Calculations on eta2-AlCu [C2/m] with r2SCAN meta-GGA yield a density of states within about 0.4 eV of the Fermi level of 0.188 states/eV per atom.
With TPSS, we obtain for Mg6AsP2Br3 [R32] a mean electron effective mass of 0.24 m_e.
Calculations on ordered Sn0.25Ge0.125Si0.625 [Cmm2, no. 35] with r2SCAN meta-GGA yield a lattice constant a of 8.088 Å, a lattice constant b of 8.110 Å and a lattice constant c of 5.781 Å.
Calculations on a sheet of LuVAs2Cl2 [Pm, no. 6] (1 layer) with PET-OMat-S (machine-learned potential) (remark: doubtful: it includes the strain energy of another functional's geometry) yield a formation energy of -0.94 eV/atom.
Calculations on In2AlSb2As [P3m1] with DFT (PBEsol) yield a lattice constant a of 4.430 Å and a lattice constant c of 10.81 Å.
With SevenNet-0 (machine-learned potential), we obtain for RuCuAl4 [P4/mmm, no. 123] a lowest optical phonon at the zone centre (negative if imaginary) of 85.94 cm⁻¹.
Calculations on a neutral W vacancy defect in ordered W0.5Mo0.5SeTe [P-6m2, no. 187] (24-atom cell, from the pure elements) with rev-vdW-DF2 yield a formation energy of 4.37 eV.
With optB86b-vdW, we obtain for a Sb atom occupying a Rh lattice site in RhO2 [P42/mnm, no. 136] (1 in 8) (remark: doubtful: it includes the strain energy of another functional's geometry) a substitution energy of -1.76 eV.
Calculations on the (11-20) surface of NiPd [R-3m] (6.7 Å film) with PET-OMat-S (machine-learned potential) yield a surface energy of 1.73 J/m2.
With DFT (PBE), we obtain for RbAuBr3 [C2/m] a volume of 36.6 Å³/atom. In experiments on it, the volume is 33.93 Å³/atom (diffraction).
With r2SCAN meta-GGA, we obtain for the (110) CdSnP2 chalcopyrite surface (6.3 Å film) a mean distance to the nearest neighbour of 2.491 Å, a distance between the film's outermost nuclei of 4.852 Å and a shortest distance between two atoms of 2.410 Å.
Calculations on neutral interstitial Na in anticotunnite Na2S (24-atom cell, S-rich) with PBE+D3(BJ) (remark: doubtful: it includes the strain energy of another functional's geometry) yield a formation energy of 3.67 eV.
Calculations on the (110) MnZn surface [Pm-3m, no. 221] (4.2 Å film) with DFT (PBEsol) yield a work function of 4.47 eV.
With PBE0@PBE, we obtain for a sheet of TlAlBr4 [C2/m, no. 12] (2 layers) a calculated smallest direct gap of 4.828 eV.
Calculations on a Cd atom occupying an In lattice site in ordered ScIn0.5Ga0.5O3 [R3, no. 146] (1 in 4) with DFT (PBEsol) yield a lattice constant a of 5.277 Å, a lattice constant c of 14.22 Å, a mean distance from the doped site to its 6 nearest neighbours of 2.284 Å and a change in volume per atom of 0.429 %.
Calculations on a Bi atom occupying a Ti lattice site in 1T-TiSe2 [P-3m1, no. 164] (1 in 9) with r²SCAN+rVV10 yield a density of states within about 0.4 eV of the Fermi level of 0.244 states/eV per atom.
Calculations on S substituting for Cl in LiCl [R-3m] (under +1% of biaxial strain in the (111) plane, 12.5% S) with SCAN yield a net spin moment of the cell of 1 μB and a largest spin moment on one atom of 0.433 μB.
With DFT (PBEsol), we obtain for the (10-10) Hf3CN2 surface [P6322, no. 182] (9.4 Å film) a mean distance to the nearest neighbour of 2.175 Å, a distance between the film's outermost nuclei of 7.749 Å and a shortest distance between two atoms of 2.061 Å.
With DFT (PBE), we obtain for the (100) Mn2AlSb surface [P21, no. 4] (14.8 Å film) a mean distance to the nearest neighbour of 2.564 Å, a distance between the film's outermost nuclei of 13.87 Å and a shortest distance between two atoms of 2.525 Å.
Calculations on the (010) surface of CdP2 [Pna21] (11.0 Å film) with r2SCAN meta-GGA yield a mean distance to the nearest neighbour of 2.312 Å, a distance between the film's outermost nuclei of 10.12 Å and a shortest distance between two atoms of 2.160 Å.
Calculations on a sheet of InGa2Se3 with DFT (PBEsol) yield an ionization energy of 5.61 eV.
With DFT (PBE), we obtain for the (101) surface of SrCo2As2 [I4/mmm] (3.7 Å film) a mean distance to the nearest neighbour of 2.455 Å, a distance between the film's outermost nuclei of 2.650 Å and a shortest distance between two atoms of 2.270 Å.
With SevenNet-0 (machine-learned potential), we obtain for CsKH2F4 [I422] (remark: doubtful: the cell and its end members may not have kept one structure) an energy of mixing from CsHF2 and KHF2 in the I4/mcm structure of 23.01 meV/atom.
Calculations on the (0001) 4H-Ge surface (19.7 Å film, hydrogen-capped) with DFT (PBEsol) yield an ionization energy of 4.23 eV.
With DFT (PBEsol), we obtain for a neutral Ge vacancy in rutile GeO2 [P42/mnm] (24-atom cell) (remark: doubtful: the moment doesn't fit the electron count, so bands are partly filled on this k-mesh) a net spin moment of the cell of 3.667 μB and a largest spin moment on one atom of 0.501 μB.
Calculations on the (110) H4FeO2Cl2 surface [C2/m, no. 12] (17.3 Å film) with r2SCAN meta-GGA (remark: doubtful: the cell isn't fully relaxed) yield a work function of 4.26 eV.
Calculations on Ga4B2Sb5P [P1, no. 1] with r2SCAN meta-GGA (remark: doubtful: it includes the strain energy of another functional's geometry) yield an energy of mixing from Ga2BP3 and Ga2BSb3 in the Cc structure of 49.07 meV/atom.
With DFT (PBEsol), we obtain for the (100) MnVO4 surface [Cmmm, no. 65] (6.3 Å film) a net magnetic moment of 0.58 μB/atom.
Calculations on the (100) surface of Ag2PdSn [Pmn21] (7.0 Å film) with DFT (PBEsol) yield a work function of 4.69 eV.
Calculations on a Pb atom occupying an In lattice site (site 1 of 2) in ordered In0.5Ga0.25Al0.25Sb [P3m1, no. 156] (under -2.4% of biaxial strain in the (0001) plane (on the ordered crystal's own axes), 1 in 8) with DFT (PBEsol) yield a substitution energy of 0.97 eV.
Calculations on a neutral Na vacancy defect in hexagonal Na3Bi [P63/mmc, no. 194] (24-atom cell, Bi-rich) with r2SCAN meta-GGA yield a formation energy of 0.38 eV.
With r²SCAN+D3(BJ), we obtain for InGaO3 [Cm, no. 8] (remark: doubtful: it includes the strain energy of another functional's geometry) a formation energy of -1.93 eV/atom.